First-principles data

formula  space group  theory  remark  result  measured
C18H28Cl2F10P2Pd  P-1  HSE  -  calculated Eg^dir 3.92 eV; calculated electronic band gap Eg with SOC included 3.88 eV  -
trigonal Bi2S9Y4  No. 165  HSE  -  calculated Eg^dir 3.07 eV; calculated electronic band gap Eg with SOC included 2.14 eV; calculated direct gap Eg,dir with spin-orbit coupling included 2.14 eV  -
orthorhombic As4Cs2Mg3Si  No. 21  r²SCAN+rVV10  -  calculated Eg^dir 1.67 eV  -
scheelite-type EuMoO4  -  HSE  -  calculated Eg^dir 0.89 eV  -
tetragonal GeMoO4  No. 109  HSE  -  calculated Eg^dir 1.15 eV  -
monoclinic O2Zr  No. 14  HSE  -  calculated Eg^dir 5.26 eV; calculated electronic band gap Eg with SOC included 5.21 eV  smallest direct gap 5.3 eV (monoclinic, electron energy loss spectroscopy), band gap 5.5 eV
monoclinic C11H8FN3O  No. 7  HSE  -  calculated Eg^dir 3.22 eV; calculated electronic band gap Eg with SOC included 3.03 eV  -
C14H13IN2O3  P-1  HSE  -  calculated Eg^dir 3.12 eV; calculated electronic band gap Eg with SOC included 3.10 eV; calculated direct gap Eg,dir with spin-orbit coupling included 3.12 eV  -
trigonal AgScSe2  No. 164  GW (G₀W₀@r²SCAN)  -  calculated Eg^dir 2.38 eV; QP renormalization factor Z_VBM 0.77; Z(CBM) 0.74; calculated electronic band gap Eg with SOC included 1.61 eV; calculated direct gap Eg,dir with spin-orbit coupling included 2.36 eV  -
monoclinic AsGaSnSr2  No. 11  HSE  -  calculated Eg^dir 0.72 eV; calculated electronic band gap Eg with SOC included 0.13 eV; calculated direct gap Eg,dir with spin-orbit coupling included 0.72 eV  -
monoclinic C6H8BrNO  No. 14  HSE  -  calculated Eg^dir 4.96 eV; calculated electronic band gap Eg with SOC included 4.77 eV  -
orthorhombic Cu2ErGaO7Sr2  No. 46  HSE  4f levels left out  calculated Eg^dir 3.55 eV  -
rhombohedral Ce3K3MgSe8  No. 166  HSE  -  calculated Eg^dir 1.37 eV  -
alpha-O8P2Zn3  -  HSE  -  calculated Eg^dir 5.58 eV; calculated electronic band gap Eg with SOC included 5.58 eV  -
Rb2ZnGeSe4  I-42m  HSE  -  calculated Eg^dir 3.04 eV; calculated electronic band gap Eg with SOC included 2.52 eV; calculated direct gap Eg,dir with spin-orbit coupling included 3.03 eV  -
rhombohedral AlTe  No. 166  r²SCAN+rVV10  -  calculated Eg^dir 2.01 eV; calculated electronic band gap Eg with SOC included 1.15 eV  -